Simulation summary

Mg4SnSiO8 in F-43m
functional: SOGGA11
calculated Eg: 3.46 eV

GaAl3BP5 in R3m, (0001) biaxial strain, ε = +2%
functional: DFT-PBEsol
remark: without LO-TO splitting
ω_max(Γ): 718 cm^-1

FeB in Cmcm, +6.75% shear strain between [100] and [001]
functional: BEEF-vdW
remark: without LO-TO splitting
ω_max(Γ): 801 cm^-1

Mg2Zn3S3Se2 in Cm
functional: DFT-PBEsol
mean atomic volume: 21.7 Å³ per atom

C40 CrSi2, +3% uniaxial deformation along [11-20]
functional: PBEsol+DMFT
highest long-lived on-site d-electron moment in the paramagnetic (PM) phase: 0.000 μ_B
largest equal-time local magnetic moment of any d shell: 1.812 μ_B

h-BN in P63/mmc
functional: rev-vdW-DF2
remark: doubtful: two programs disagree under rev-vdW-DF2
mean κ_lat (T = 300 K): 219.5 W/(m K)
lattice contribution to the thermal conductivity normal to the c axis at room temperature: 326.2 W/(m K)
average lattice thermal conductivity of the isotopically pure crystal at room temperature: 270.4 W/(m K)
experiment: thermal conductivity = 25.12 W/(m K) (hexagonal, 293 K), thermal conductivity = 420 W/(m K) (in the basal plane, 295 K, time-domain thermoreflectance)

CaCuF4 in P21/c
functional: WC
net spin moment: 0.17 μB per atom

Hg4ZnSe5 in R3m
functional: PET-OMat-S (machine-learned potential)
remark: without LO-TO splitting
ω_max(Γ): 200 cm^-1

W3Se2Te4 in P-6m2, -2.4% uniaxial strain along [0001], other dimensions held
functional: HISS
calculated lowest direct bandgap: 0.566 eV

SrIn2I4 in C2/m, (010) biaxial strain, ε = -0.8%
functional: DFT-HSE06
calculated Eg: 2.74 eV

In2Al2N3Sb in Cm
functional: DFT (LDA)
remark: doubtful: it includes the strain energy of another functional's geometry
E_f: -0.34 eV atom⁻¹

SrTiF6 in R-3m, -2.25% biaxial strain in the (0001) plane, other dimensions held
functional: SOGGA
energy relative to the unstrained structure: 8.664 meV/atom
average in-plane stress (tensile positive): -4.303 GPa

CaAu2GeS4 in I222
functional: DFT-HSE06
E_f: -0.74 eV atom⁻¹

LaVO4 in I41/a
functional: DFT-HSE06
calculated Eg: 4.79 eV
experiment: LaVO4 (monoclinic monazite, P21/c): band gap = 3.4 eV (powder, 300 K, diffuse reflectance)

PbSnSSe in R3m, (0001) biaxial strain, ε = +1.6%
functional: DFT-HSE06
calculated Eg: 0.15 eV

Lu2C3N6 in R-3c, +1.6% uniaxial deformation along [1-100], cell otherwise fixed
functional: DFT-r2SCAN
energy relative to the unstrained structure: 1.051 meV/atom
σ_uniaxial (tensile > 0): 1.381 GPa